First-principles data

C12H10ClF3O3 [P-1, #2]
functional: r2SCAN+rVV10
energy above hull: 296 meV/atom
cohesive energy: 4.89 eV/atom
density: 1.63 g/cm³

Li3VF6 [Pna21]
functional: r2SCAN+U
gap slope with pressure: -6.9 meV/GPa
theoretical gap slope with log volume: 0.42 eV
theoretical least direct gap slope with log volume: 0.60 eV
log moment slope with log volume: 0.00
hydrostatic bulk modulus: 60.3 GPa

Cs3AsO4 [Pnma, #62]
functional: r2SCAN meta-GGA
volume: 24 Å³/atom
lab value: volume = 23.30 Å³/atom (diffraction)

BaZnO2 [Cmcm, #63]
functional: r2SCAN shifted to the HSE06 gap
refractive index at long wavelengths: 1.96
electronic permittivity: 3.84
refractive index at 589 nm: 2.00
birefringence at long wavelengths: 0.071
birefringence at 589 nm: 0.079
Abbe number: 31

HfTa4Mo [C2/m, #12]
functional: r2SCAN meta-GGA
plasma frequency: 5.80 eV
rms Fermi velocity: 4.52 ×10⁵ m/s
resistivity times mean free path: 7.01 ×10⁻¹⁶ Ω m²
lowest plasma frequency: 4.89 eV
highest plasma frequency: 6.96 eV
resistivity times mean free path along best axis: 4.89 ×10⁻¹⁶ Ω m²

Hf4ZnGa11 [P4mm, #99]
functional: r2SCAN meta-GGA
reflectance (450 nm): 61 %
reflectance (550 nm): 61 %
reflectance (633 nm): 60 %
reflectance (650 nm): 59 %

Sc2Cu3 [Cmce, #64]
functional: r2SCAN meta-GGA
states at the Fermi level: 0.90 per eV per atom

LiMgGaF6 [P42nm, #102]
functional: r2SCAN meta-GGA
electron mass (in the ab plane): 0.64 m_e
electron mass (along c): 0.60 m_e

Na(H2SO4)3(HSO4) [P1]
functional: r2SCAN+rVV10
nearest neighbours (H–O): 0.99 Å
nearest neighbours (S–O): 1.43 Å
nearest neighbours (Na–O): 2.27 Å

C12H16O6 [P-1, #2]
functional: r2SCAN+rVV10
mean Bader charge (C): 0.51 e
mean Bader charge (H): 0.06 e
mean Bader charge (O): -1.18 e

Na2Mg3(SO4)3(OH)2·4H2O [Cmc21]
functional: r2SCAN meta-GGA
formation energy: -1.7 eV/atom

Sr3Ni4As4 [Immm, #71]
functional: r2SCAN meta-GGA
mean Bader charge (Sr): 1.38 e
mean Bader charge (Ni): -0.17 e
mean Bader charge (As): -0.87 e